First-principles data

[GFN1-xTB (tight binding)] cubic Si₇C (P4̄3m, cubic), +0.8% equibiaxial strain in (111): cell volume per atom = 19.1 Å3/atom
[PBEsol+D3] InTe (P63/mmc): cell volume per atom = 34.8 Å3/atom [experiment: InTe (Fm-3m): volume 29.22 Å³/atom (diffraction)]
[DFT-PBE] monoclinic AgCu₅Sn₂ (Pm, monoclinic), uniaxial strain ∥ [001]: +2.4%: electronic DOS in a window of about ±0.2 eV centered on the Fermi energy = 0.248 states/eV per atom, elastic strain energy = 1.954 meV per atom, σ (uniaxial, tension positive) = 1.696 GPa
[MACE-MPA-0 (machine-learned potential)] tetragonal ordered Sc₀.₆In₀.₄N (I4/mmm, tetragonal), +1.5% equibiaxial strain in (110): cell volume per atom = 12.4 Å3/atom
[rev-vdW-DF2] hexagonal BN (P6̄m2, hexagonal), +1% equibiaxial strain in (0001): cell volume per atom = 9.0 Å3/atom [experiment: unstrained BN (F-43m): volume 5.91 Å³/atom (diffraction)]
[PET-OMat-S (machine-learned potential)] scotlandite (PbSO₃), uniaxial strain ∥ [001]: +1%: cell volume per atom = 15.5 Å3/atom [experiment: unstrained PbSO3 (P21/m): volume 14.77 Å³/atom (diffraction)]
[DFT-PBEsol] orthorhombic Cu₂Sb₃Sn (Amm2, orthorhombic), pressure: 1.5 GPa: electronic DOS in a window of about ±0.2 eV centered on the Fermi energy = 0.444 states/eV per atom
[DFT (r2SCAN)] trigonal BaSr₂Ti₃O₉ (P3̄m1, trigonal): min. optical phonon freq. at Γ (imag. as negative) = -138.9 1/cm